Computed values

[r2SCAN+rVV10] α-SnO (P4/nmm, No. 129): volume = 17.1 Å³ per atom [experimental value: volume = 17.46 Å³/atom (diffraction)]
[AM05] tetragonal perovskite PbTiO3 (remark: doubtful: it relaxed to a cell whose proportions differ from the given one's by over 8%): volume = 13.3 Å³ per atom [experimental value: volume = 12.62 Å³/atom (298 K, diffraction)]
[PET-OMAD-S (machine-learned potential)] ordered Hf1.5Zr0.5TaN3 (C2, No. 5), +2.4% uniaxial strain along [001]: volume = 11.2 Å³ per atom
[PBE+D3(BJ)] TiAsCl (P3m1, No. 156), +1% biaxial strain in the (0001) plane: volume = 20.7 Å³ per atom
[PBEsol] HfGeO4 (C2/m): volume = 12.8 Å³ per atom [experimental value: HfGeO4 (I41/a): volume = 10.34 Å³/atom (diffraction)]
[PBEsol] Cd2ZnTe3 (Imm2, No. 44), +1.5% uniaxial strain along [001]: volume = 32.0 Å³ per atom
[PBE] Ta4Ge3 (C2/m, No. 12): volume = 17.9 Å³ per atom
[rigid-ion Morse (force field)] SnSi2O6 (C2, No. 5) (remark: doubtful: it relaxed to a cell whose proportions differ from the given one's by over 8%): volume = 14.8 Å³ per atom
[PBE] EuBi2O4Br (P4/mmm, No. 123): volume = 18.3 Å³ per atom [experimental value: volume = 17.46 Å³/atom (diffraction)]
[PET-MAD-S 1.6 (machine-learned potential)] Sc3InN4 (C2/m): volume = 11.6 Å³ per atom
[PBE+D3(BJ)] 2H-SnS2 (P-3m1, No. 164), +0.8% biaxial strain in the (0001) plane: volume = 22.7 Å³ per atom
[GFN1-xTB (tight binding)] B3AlP3As (P3m1, No. 156): volume = 14.5 Å³ per atom
[PBEsol] ordered CoNiSi0.5Ge0.5 (P3m1, No. 156): volume = 10.8 Å³ per atom
[PBE+D3(BJ)] ZrTiI8 (C2), -1% biaxial strain in the (100) plane: volume = 37.0 Å³ per atom
[PET-OMat-S (machine-learned potential)] WMo5N6 (C2/m, No. 12): volume = 10.1 Å³ per atom
[PBEsol] In3NSb2 (P3m1): volume = 27.4 Å³ per atom
[PBE] cubic BaTiO3 (Pm-3m): volume = 13.1 Å³ per atom [experimental value: volume = 12.89 Å³/atom (diffraction)]
[CHGNet 0.3.0 (machine-learned potential)] cubic BaSnO3 (Pm-3m), +1% uniaxial strain along [111]: volume = 14.7 Å³ per atom [experimental value: unstrained BaSnO3 (Pm-3m): volume = 13.87 Å³/atom (diffraction)]
[PBEsol] cubic perovskite GeTiO3: volume = 11.3 Å³ per atom
[BLYP] Sr3AsSb (Pm-3m, No. 221), at 1.5 GPa: volume = 39.5 Å³ per atom
[MACE-MPA-0 (machine-learned potential)] LiCu3In2 (P-3m1, No. 164): volume = 18.7 Å³ per atom
[PET-MAD-S 1.6+D3(BJ) (machine-learned potential)] Ga3AlO6 (Cm), -2% uniaxial strain along [010]: volume = 10.0 Å³ per atom
[PBEsol] Ta2TiVC4 (P2/m, No. 10), +1% biaxial strain in the (010) plane: volume = 10.4 Å³ per atom
[PET-OMat-S (machine-learned potential)] RuCoNiSi6 (I4mm, No. 107), at 1.5 GPa: volume = 13.6 Å³ per atom
[r²SCAN] Ti2CuAl (Cmmm), at 6 GPa: volume = 14.4 Å³ per atom
[GFN1-xTB (tight binding)] ordered Sn0.5Ge0.5 (F-43m, No. 216): volume = 28.3 Å³ per atom
[vdW-DF-cx] AlB2N3 (Cm, No. 8): volume = 9.4 Å³ per atom
[LDA] Li2Be2CS (P4mm, No. 99): volume = 9.9 Å³ per atom
[PET-MAD-S 1.6 (machine-learned potential)] AlF3 (Pm-3m, No. 221): volume = 11.7 Å³ per atom [experimental value: AlF3 (R-3c): volume = 10.92 Å³/atom (diffraction)]
[PBE] Ba3HfSn2O9 (P4/mmm, No. 123), -1% biaxial strain in the (001) plane: volume = 14.4 Å³ per atom
[GFN1-xTB (tight binding)] SiGe5 (I-4m2, No. 119), at 3 GPa: volume = 23.1 Å³ per atom
[PET-OMAD-S (machine-learned potential)] SiC (I-4m2, No. 119), +1% biaxial strain in the (001) plane: volume = 10.8 Å³ per atom [experimental value: unstrained SiC (51-layer polytype, R3m): volume = 10.34 Å³/atom (diffraction)]